Computed values

With GW (G₀W₀@PBE), we obtain for hexagonal Li$_6$PBi (space group P-6m2) ((0001) plane strained biaxially by +1.5%) a calculated minimum direct band gap of 1.758 eV.

With r²SCAN+rVV10, we obtain for SnGeTe2 (space group Pmn21) a calculated minimum direct band gap of 0.486 eV.

Calculations on Hg2SO4 (space group P2/c) (-1% biaxial strain in the (001) plane) with r²SCAN+rVV10 yield a calculated minimum direct band gap of 3.156 eV.

With GGA-PBE, we obtain for rutile SnO$_2$ (space group P4$_2$/mnm) a calculated minimum direct band gap of 0.672 eV. Experiment gives SnO2 (P42/mnm) a band gap of 3.6 eV (300 K, optical).

With DFT-LDA, we obtain for zinc-blende BeS (-0.75% [001] uniaxial strain) a calculated minimum direct band gap of 5.449 eV.

With PBE+D3(BJ), we obtain for defect chalcopyrite CdGa$_2$Se$_4$ a calculated minimum direct band gap of 1.456 eV. In the lab, it shows a smallest direct gap of 2.41 eV (optical absorption).

With PBE0@PBE, we obtain for γ-P3N5 (space group Imm2) (-2.4% biaxial strain in the (001) plane) a calculated minimum direct band gap of 5.423 eV.

Calculations on a sheet of GeSc2Te4 with LDA (VWN) yield a calculated minimum direct band gap of 1.104 eV.

Calculations on geikielite (MgTiO$_3$) with PBE0 yield a calculated minimum direct band gap of 6.039 eV. As measured, it has a band gap of 3.7 eV (298 K).

Calculations on rock-salt GaN (space group Fm-3m) with GGA-PBE yield a calculated minimum direct band gap of 2.402 eV. When GaN (wurtzite, P63mc) is measured, the band gap is 3.4 eV (at Γ).

With PBE+D3(BJ), we obtain for SbSCl (space group Pnma) a calculated minimum direct band gap of 1.734 eV.

Calculations on tetragonal CdAs$_2$ (space group I4$_1$22) with r2SCAN meta-GGA yield a calculated minimum direct band gap of 1.170 eV.